{"compound": "Nb3CN2", "space_group": "P6_3/mcm", "system": "compare: mixture", "method": "RPBE against the same mixture", "energy in RPBE above the mixture of its competing phases [meV per atom]": 48}
{"compound": "BaNpO3", "space_group": "Pnma", "method": "PBE", "formation energy [eV/atom]": -2.97}
{"compound": "KNbO3 (potassium metaniobate)", "space_group": "R3m", "method": "r2SCAN", "volume [Å³/atom]": 27.8, "experimental value": "KNbO3 (P4mm): volume 12.98 Å³/atom (diffraction)"}
{"compound": "Th2Co2I", "space_group": "P63/mmc", "system": "no spin", "method": "r2SCAN+rVV10", "formation energy [eV/atom]": -0.47}